scandium orthoaluminate in No. 221; MACE-MPA-0 (machine-learned potential) (remark: without LO-TO splitting); top zone-centre optical mode: 845 1/cm
Mo7Ir3 in P3m1; MACE-MPA-0 (machine-learned potential) (remark: without LO-TO splitting); top zone-centre optical mode: 186 1/cm
orthorhombic perovskite potassium metaniobate, +0.75% shear, axes [100] and [010]; DFT (PBEsol) (remark: without LO-TO splitting); top zone-centre optical mode: 575 1/cm [experimental value: unstrained KNbO3 (orthorhombic perovskite, Amm2): highest zone-centre phonon 602 cm⁻¹ (ceramic, 300 K, Raman scattering)]
bismuth arsenide in No. 160; DFT (PBE) (remark: without LO-TO splitting); top zone-centre optical mode: 152 1/cm